Computed values

GGA-PBEsol predicts that Li₃FeN₂ (lithium nitridoferrate(III)) [Ibam, No. 72] (-2.4% uniaxial strain along [010]) has an electronic DOS in a window of about ±0.4 eV centered on the Fermi energy of 0.390 states/eV per atom, a spin polarisation of the electronic states near the Fermi level of -26.20 %, a largest on-site spin moment of 0.468 Bohr magnetons, an E(ε) − E(0) of 4.262 meV per atom and a uniaxial normal stress (compression negative) of -6.114 GPa.

GGA-PBE gives AlBN₂ [R3m, No. 160] a volume of 8.3 Å³/atom.

As measured, CdSe (P63mc) has a band gap of 1.74 eV (hexagonal). DFT-LDA predicts that hexagonal cadmium(II) selenide has a calculated bandgap of 0.42 eV.

As measured, YRh2 (Fd-3m) has a volume of 17.49 Å³/atom (diffraction). GGA-PBEsol predicts that YRh₂ [Fd3̄m, No. 227] has a volume of 17.2 Å³/atom.

PET-OMat-S (machine-learned potential) predicts that Co₅PdNi₄ [P3m1, No. 156] has a volume of 11.4 Å³/atom.

r²SCAN predicts that GeS [F-43m] (remark: doubtful: it includes the strain energy of another functional's geometry) has an energy relative to the rock-salt phase of 300.1 meV per atom.

rev-vdW-DF2 predicts that VMoSe4 [P-6m2] (at 6 GPa) has a calculated bandgap of 0.00 eV.

Measurements on CsHSO4 (P21/c) find a volume of 16.35 Å³/atom (diffraction). PET-OMAD-S (machine-learned potential) gives CsHSO₄ (caesium hydrogen sulphate) [P2₁/c, No. 14] a volume of 16.3 Å³/atom.

DFT-LDA predicts that Fe₂CoCu [P2/m, No. 10] (+1.2% biaxial strain in the (001) plane) has a calculated bandgap of 0.00 eV.

PET-MAD-S 1.6 (machine-learned potential) gives TaWN₂ [Pmm2, No. 25] a volume of 10.4 Å³/atom.

r²SCAN predicts that TaTe₂ (tantalum(IV) telluride) [Pnma, No. 62] (remark: doubtful: it includes the strain energy of another functional's geometry) has a formation enthalpy of -0.39 eV atom⁻¹.

GGA-PBE predicts that Cu2OSe [P-4m2] (-0.8% biaxial strain in the (001) plane) has a unit-cell parameter a of 3.226 Å, a unit-cell edge length c of 5.927 Å, a D_calc of 5.977 g/cm³, an average distance from each atom to its closest neighbor of 2.100 Å, a minimum distance from Cu to its nearest neighbors of 1.998 Å and a maximum first-shell bond length around copper of 1.998 Å.

As measured, ZrSe2 (P-3m1) has a band gap of 1.18 eV. HSE predicts that ZrSe₂ (zirconium(IV) selenide) [P3̄m1, No. 164] (remark: doubtful: the step to a band edge, which was taken from another method's bands, may not hold here) has a calculated bandgap of 0.63 eV.

HSE predicts that AlBNP [P3m1] (on the lattice of AlBNAs) has a calculated bandgap of 1.92 eV.

HSE06@PBE gives InAlBN₃ [Cm, No. 8] a calculated smallest valence-to-conduction band gap at the same k-point of 2.928 eV.

In the lab, ZnS (P63mc) shows a volume of 19.81 Å³/atom (4-layer polytype, diffraction). r2SCAN+D4 gives 4H-zinc monosulfide [P6₃mc, No. 186] a volume of 19.4 Å³/atom.

PET-MAD-S 1.6 (machine-learned potential) predicts that Hf₂Ti₃SiCN₃ [Imm2, No. 44] has a formation enthalpy of -1.31 eV atom⁻¹.

PET-MAD-S 1.6 (machine-learned potential) gives SnGe₂SiO₈ [Immm, No. 71] a K0 of 233 GPa.

PET-OMAD-S+D3(BJ) (machine-learned potential) gives BiCl [C2/m] (remark: doubtful: it relaxed to a cell whose proportions differ from the given one's by over 8%) a frequency of the lowest Γ-point optical mode (negative values denote imaginary frequencies) of 30.55 1/cm.

As measured, Y3TaO7 (C2221) has a volume of 13.17 Å³/atom (diffraction). MACE-MPA-0 (machine-learned potential) gives Y₃TaO₇ [Cmcm, No. 63] a volume of 13.6 Å³/atom.

r²SCAN gives PbCdS₂ [I4/mcm, No. 140] a D_calc of 7.002 g/cm³, an average distance from each atom to its closest neighbor of 2.729 Å, a unit-cell parameter a of 7.279 Å, a unit-cell edge length c of 6.870 Å and an avg. NN distance at the Cd site (4 neighbors) of 2.585 Å.

GGA-PBEsol predicts that CoNiCu [C2, No. 5] (-1.5% biaxial strain in the (010) plane) has a magnetic moment of 0.71 Bohr magnetons per atom.

GGA-PBEsol predicts that YCuSe₂ [P2₁/c, No. 14] (+3% biaxial strain in the (100) plane) has a calculated smallest valence-to-conduction band gap at the same k-point of 0.622 eV.

PW91 predicts that Li2TiWO6 [R3] has a Debye temperature from elastic constants of 443.2 K.

PBE+SOC predicts that a sheet of GeSSe has an E_vac − EF of 5.64 eV.

rev-vdW-DF2 gives AgPO3 [R3m] a frequency of the lowest Γ-point optical mode (negative values denote imaginary frequencies) of -129.3 1/cm.

WC gives an isolated sheet of ordered GaSe₀.₅S₀.₅ an electron effective mass m* of 0.19 m_e.

GGA-PBEsol gives ZrNb₂N₃ [Immm, No. 71] (+2% biaxial strain in the (001) plane) a volume of 11.2 Å³/atom.

SevenNet-0 (machine-learned potential) gives Mg₂ZnCu₃ [R3̄m, No. 166] a second-order elastic constant C44 of 23.72 GPa.

TPSS gives SnNiPF [P4/mmm, No. 123] (at 4 GPa) a calculated bandgap of 0.00 eV.

PBEsol+D3 gives GaAlSb2 [P3m1] a Debye temperature from elastic constants of 267.3 K.

PBE+U gives CoCr₂VO₆ [C2, No. 5] a formation enthalpy of -2.16 eV atom⁻¹.